Simulation summary

| Crystal | Space group | Case | Method | Remark | Result | observed |
|---|---|---|---|---|---|---|
| α-cobalt sulfate | - | 3 GPa | DFT-r2SCAN | without LO-TO splitting | highest zone-center phonon frequency 1230 cm-1 | - |
| AlTaO4 | P-4m2 | at 2.5 GPa | DFT-PBEsol | - | volume 9.6 Å³/atom | AlTaO4 (C2/m) at ambient pressure: volume 11.73 Å³/atom (diffraction) |
| Ca1 In1 | I4/mmm | - | DFT (LDA) | - | formation energy -0.58 eV/atom | - |
| RbOH (rubidium hydroxide) | Cmcm | +2% isotropic strain within the (001) plane | DFT-r2SCAN | - | mean electron effective mass 0.46 m_e | - |
| BiSb3Se4Te2 | Pm | +1.5% biaxial strain in the (001) plane | PBE+D3(BJ) | - | energy relative to the unstrained cell 2.863 meV/atom; mean in-plane stress, positive in tension 1.119 GPa | - |
| ordered Ge0.5Si0.5O2 | Cmmm | same cell size and shape as SnSiO4 | vdW-DF-cx | - | calculated band gap 0.51 eV | - |
| Sr2ZrPbO6 | P4/mmm | on the lattice of Ba2ZrPbO6 | MACE-MPA-0+D3(BJ) (machine-learned potential) | - | lowest optical phonon at the zone centre (negative if imaginary) -172.0 cm⁻¹ | - |
| ordered Sc0.25Al0.25Ga0.5N | Pm | shear strain of +1.8% between the [001] and [100] directions | DFT-PBEsol | - | mean electron effective mass 0.26 m_e | - |